{"formula": "Be5Hf", "sg": "P6/mmm, hexagonal", "xc": "MS2", "calculated electronic band gap [eV]": 0.00}
{"formula": "Pd2Co3In3", "sg": "P-62m", "xc": "PBEsol+DMFT", "calculated electronic band gap [eV]": 0.00}
{"formula": "MgZn3O4", "sg": "P-43m", "case": "-4.5% uniaxial strain along [001]", "experimental value": "MgZn3O4 (alloy, P63mc): band gap = 3.83 eV (film, optical absorption)", "xc": "LDA", "calculated electronic band gap [eV]": 1.21}
{"formula": "ordered KZnAs0.5Sb0.5", "sg": "P-6m2, hexagonal", "xc": "PBE0", "calculated electronic band gap [eV]": 1.06}
{"formula": "ordered AlSb0.25P0.75", "sg": "P21, monoclinic", "xc": "r2SCAN", "calculated electronic band gap [eV]": 0.91}
{"formula": "W4ZnGeC2", "sg": "P-6m2, hexagonal", "xc": "TM", "calculated electronic band gap [eV]": 0.00}
{"formula": "CsSnSb", "sg": "P3m1, trigonal", "xc": "HSE06", "calculated electronic band gap [eV]": 0.44}
{"formula": "arsenic trifluoride", "sg": "Pna21, orthorhombic", "xc": "r2SCAN0+SOC", "calculated electronic band gap [eV]": 7.84}
{"formula": "Rb2LaBiTe4", "sg": "P2/m, monoclinic", "case": "on the lattice of Cs2LaBiTe4", "xc": "mTASK", "calculated electronic band gap [eV]": 2.51}
{"formula": "Ba2ZrTiO6", "sg": "Fm-3m", "experimental value": "Ba2ZrTiO6 (alloy, Pm-3m): band gap = 3.3 eV (diffuse reflectance)", "xc": "HSE06", "calculated electronic band gap [eV]": 3.82}
{"formula": "chalcopyrite copper gallium sulfide", "sg": "I-42d, tetragonal", "case": "-2% uniaxial strain along [110]", "experimental value": "unstrained CuGaS2 (chalcopyrite, I-42d): band gap = 2.43 eV", "xc": "HISS+SOC", "calculated electronic band gap [eV]": 2.91}
{"formula": "InGa5P6", "sg": "P3m1, trigonal", "xc": "PBEsol", "calculated electronic band gap [eV]": 0.84}